r2SCAN gives Zn3InAlO6 (space group R3m) an ε$_∞$ (r2SCAN) of 3.86.
r2SCAN gives Nb$_3$Zn$_3$C (100) (space group Fd$\bar{3}$m) a surface energy of 2.5 J/m².
r2SCAN predicts that Mn$_2$SbTe (space group P$\bar{6}$m2) has a formation energy from the elements of -0.3 eV atom⁻¹.
r2SCAN predicts that Ruddlesden–Popper Sr$_3$Zr$_2$O$_7$ (space group Cmc2$_1$) has a modulus of rigidity of 67 GPa and an E of 173 GPa.
HSEsol gives CaMg$_7$Ga$_{16}$Te$_{16}$Se$_{16}$ (space group C2) a calculated band gap E$_g$ of 2.4 eV.
r2SCAN predicts that fcc Tb (treated as non-magnetic) has a formation energy from the elements of 0.0 eV atom⁻¹.
HSE06 gives La$_{11}$Ga$_{20}$SbO$_{48}$ (space group F222) a V/N of 13 A^3/atom.
r2SCAN gives SrGeTeO$_6$ (2$\bar{1}$$\bar{1}$2) (space group P312) an ionization potential (IP) of 6.7 eV.
r2SCAN predicts that PrMg$_8$Zn$_4$ (310) (space group I4/mmm) has a surface energy of 1.0 J/m².
r2SCAN gives CaLaFeTiO6 (space group Pc) a modulus of rigidity of 91 GPa and an E of 235 GPa.
r2SCAN predicts that BaZn$_3$Sn (110) (space group I4mm) has a WF of 3.3 eV.
the RPA on formation and cohesion (on r2SCAN's orbitals) predicts that MoN$_2$ (space group P$\bar{6}$m2) has a ΔE$_f$^RPA of -0.20 eV atom⁻¹ and a cohesive energy E$_{coh}$ from ACFDT-RPA of 5.50 eV atom⁻¹.
r2SCAN+rVV10 gives Rb$_2$As$_3$ (space group Fmmm) a V/N of 34 A^3/atom.
HSE06 predicts that Y$_3$GaTe$_2$ (space group Immm) has a calculated band gap E$_g$ of 0.0 eV.
r2SCAN+rVV10 predicts that Sb$_2$TeS$_2$ (space group Pnma) has a compression modulus of 19 GPa.
r2SCAN predicts that Ti$_2$PtSi$_2$ (space group C2/m) has a volumetric mass density of 7.63 g cm⁻³, a ΔE vs. competing phases of 85 meV per atom, an E$_{coh}$ per atom of 5.74 eV atom⁻¹ and a total density of states (TDOS) at E$_F$ of 0.58 per eV per atom.
r2SCAN+rVV10 gives In24OsAs7Te24 (space group Cm) a volumetric mass density of 5.77 g cm⁻³, a ΔE vs. competing phases of 105 meV per atom, an E$_{coh}$ per atom of 3.05 eV atom⁻¹ and a total density of states (TDOS) at E$_F$ of 0.17 per eV per atom.
r2SCAN+rVV10 predicts that LiReO$_2$F$_4$ (space group P$\bar{4}$2$_1$m) has a self-trapped hole level depth of 3.04 eV and a hole self-trapping energy of 1.06 eV.
r2SCAN gives Ti$_{15}$TcN$_8$ (space group Imm2) a V/N of 12 A^3/atom.
r2SCAN+rVV10 gives Ag3Al5 (space group Cm) a formation energy from the elements of 0.0 eV atom⁻¹.
r2SCAN gives BaSi (space group Cmcm) a formation energy from the elements of -0.5 eV atom⁻¹. Experiment gives BaSi (Cmcm) a formation enthalpy of -100.2 kJ/mol (powder, Knudsen effusion vapour pressures).
the study of a defect (r2SCAN, against HSE06's band edges) predicts that V on Mo's site in Y6MoO12 (space group R-3) has a defect formation energy at mid-gap under the most favorable growth conditions of 1.73 eV and a ΔH$_f$ of the defect at E$_F$ = E$_{VBM}$ + E$_g$/2 on its energetically preferred site, in its most favorable growth limit of 1.73 eV.
r2SCAN gives ZnIn$_2$GeN$_4$ (space group I$\bar{4}$2m) a modulus of rigidity of 72 GPa and an E of 187 GPa.
r2SCAN gives Cd$_2$GeS$_4$ (space group I$\bar{4}$2m) a volumetric mass density of 3.98 g cm⁻³, a ΔE vs. competing phases of -4 meV per atom and an E$_{coh}$ per atom of 3.17 eV atom⁻¹.